Q: What does r2SCAN+rVV10 give for As1 Hf1 Te2 Zr1 (R3m)?
A: The crystallographic density Dx is 7.67 g/cm^3, the decomposition energy (negative if stable) is -1 meV atom⁻¹, the cohesive energy of the solid is 5.28 eV per atom and the electronic density of states at the Fermi level N(EF) is 0.31 per eV per atom.

Task: estimate the r2SCAN+U+rVV10 result for the vanadium molybdenum chloride V2MoCl6 (C2/c).
Answer: atomic volume 23 A^3/atom

Task: estimate the r²SCAN result for the barium neodymium bismuth oxide Ba2NdBiO6 (P21/c) (remark: 4f levels left out).
Answer: computed band gap Eg 2.6 eV

Task: estimate the HSE06 result for lithium tetrafluoronickelate(II) (Li2NiF4) (P1).
Answer: atomic volume 10 A^3/atom

Task: estimate the r²SCAN result for the lutetium iridium boride Lu2Ir6B (P4/mmm).
Answer: formation enthalpy -0.7 eV per atom

Task: estimate the r2SCAN+rVV10 result for the calcium zinc nitride Ca2ZnN2 (I4/mmm).
Answer: atomic volume 16 A^3/atom
In the lab, Ca2ZnN2 (I4/mmm) shows a volume of 16.26 Å³/atom (diffraction).

Q: What does r²SCAN give for B1 N1 U2 (Cmcm)?
A: The formation enthalpy is -0.8 eV per atom.

Q: What does r²SCAN give for the cadmium rhodium selenide CdRh2Se4 (Fd-3m)?
A: The crystallographic density Dx is 6.88 g/cm^3, the decomposition energy (negative if stable) is -1 meV atom⁻¹ and the cohesive energy of the solid is 3.74 eV per atom.